* AlZnIrTi (F$\bar{4}$3m): r²SCAN (remark: without LO-TO splitting) highest zone-center phonon 297 cm-1
* CdPb3S3Se (R3m): r2SCAN+rVV10+SOC formation energy -0.6 eV/atom
* PdPtSe$_{4}$ (C2/m), +1.5% biaxial strain in the (100) plane, other dimensions held: HISS theoretical band gap 0.0 eV
* SeOF$_{2}$ (P1): optPBE-vdW lowest optical phonon at the zone centre (negative if imaginary) 99.58 cm⁻¹
* InZnRbBr$_{6}$ (P312): PBEsol+D3(BJ) formation energy -1.3 eV/atom
* alpha-GaAgO$_{2}$ (R$\bar{3}$m), -3% biaxial strain in the (0001) plane: r²SCAN lattice constant a 2.902 Å, lattice constant c 18.83 Å, density 7.604 g/cm³, mean distance to the nearest neighbour 2.003 Å, shortest distance from Ga to its first shell of neighbours 1.970 Å, longest distance from Ga to its first shell of neighbours 1.970 Å [measured: unstrained GaAgO2 (3-layer polytype, R-3m): a = 2.991, c = 18.555 Å (powder XRD)]
* Sn$_{2}$ZnCuBa$_{2}$ (P$\bar{6}$m2): optB88-vdW volume 32 Å³/atom
* CdSrBaBr$_{6}$ (Imm2): GGA-PBEsol volume 32 Å³/atom
* ZnCa$_{3}$O$_{4}$ (Cmmm): r2SCAN+D3(BJ)-ATM (remark: without LO-TO splitting) highest zone-center phonon 533 cm-1
* Ir$_{7}$Ag (P4/mmm), -0.5% biaxial strain in the (110) plane: GGA-PBEsol (remark: without LO-TO splitting) highest zone-center phonon 211 cm-1
* AgRbSe (P6$_{3}$/mmc): GGA-PBEsol shear modulus (Hill average) 17.46 GPa, Young's modulus (Hill average) 44.32 GPa, elastic constant C11 80.99 GPa, elastic constant C12 39.60 GPa, elastic constant C13 13.19 GPa, elastic constant C33 34.06 GPa
* CuNi$_{2}$Ru (P$\bar{6}$m2): DFT-LDA density of states within about 0.2 eV of the Fermi level 1.059 states/eV per atom, mean Fermi velocity 3.230 10⁵ m/s
* Zn$_{5}$S$_{4}$Se (R3m): HSE theoretical smallest direct gap 2.662 eV
* BSe (P-3m1): HSE06+D3(BJ) theoretical band gap 2.7 eV
* Zn$_{3}$CdS$_{4}$ (Pmm2): r²SCAN volume 21 Å³/atom
* Ba2ScAsS3O3 (Fmm2): HSE theoretical band gap 2.2 eV
* ZnTiZrN (P2/m): PET-OMat-S (machine-learned potential) formation energy -1.0 eV/atom
* CuAgSrSi$_{2}$ (F222): MACE-MPA-0 (machine-learned potential) highest zone-centre vibration of the computed cell 374.6 cm⁻¹
* ScCaSe$_{2}$ (P4/mmm): GGA-PBEsol (remark: without LO-TO splitting) highest zone-center phonon 266 cm-1
* WMo$_{2}$Se$_{6}$ (Cm), at 1.5 GPa: GFN1-xTB (tight binding) (remark: doubtful: it relaxed to a cell whose proportions differ from the given one's by over 8%; without LO-TO splitting) highest zone-center phonon 304 cm-1
* ZnAg$_{2}$SiTe$_{4}$ (I$\bar{4}$2m): r2SCAN+D4+SOC electron effective mass 0.07 m_e
* β-Y2NCl3 (C2/m): HSE theoretical band gap 3.2 eV
* AlYSi$_{2}$ (P$\bar{3}$m1): SG4 (remark: doubtful) density of states within about 0.2 eV of the Fermi level 0.283 states/eV per atom
* Sn$_{2}$Rh (Fm$\bar{3}$m): PET-OMAD-S (machine-learned potential) lowest optical phonon at the zone centre (negative if imaginary) 143.6 cm⁻¹
* Al$_{2}$CuAuTe$_{4}$ (I$\bar{4}$2m): GGA-PBEsol electron effective mass 0.06 m_e
* HgGeS (P3m1), -1.2% biaxial strain in the (0001) plane: r2SCAN+rVV10 (remark: without LO-TO splitting) highest zone-center phonon 386 cm-1
* Ag$_{4}$Pt$_{4}$Pd (I4/mmm): MACE-MPA-0 (machine-learned potential) bulk modulus 144 GPa
* alpha-CaF$_{2}$: HSE06+BSE binding energy of the lowest direct exciton 1.221 eV, refractive index at 589 nm with excitons 1.531 [measured: exciton binding energy = 1 eV (single crystal, from exciton peak to conduction band bottom, spectra accuracy about 0.6 eV, X-ray emission/quantum yield spectra), refractive index = 1.41 (fluorite, infrared window)]
* Mo$_{2}$Nb$_{2}$CN$_{3}$ (P3m1): r2SCAN+SOC density of states within about 0.2 eV of the Fermi level 0.264 states/eV per atom
* Zn$_{2}$Pt$_{2}$Ba (I4/mmm): GGA-PBEsol elastic constant C33 133.1 GPa, elastic constant C44 34.15 GPa, Poisson's ratio (Hill average) 0.371, longitudinal speed of sound in a polycrystal 3.463 km/s, transverse speed of sound in a polycrystal 1.567 km/s, elastic Debye temperature 192.7 K
* CuYBaSe$_{3}$ (Cmcm), -2% biaxial strain in the (001) plane: r2SCAN-L theoretical band gap 1.1 eV
* GaInSc$_{2}$N$_{4}$ (Cmmm): PET-OMAD-S (machine-learned potential) bulk modulus 193 GPa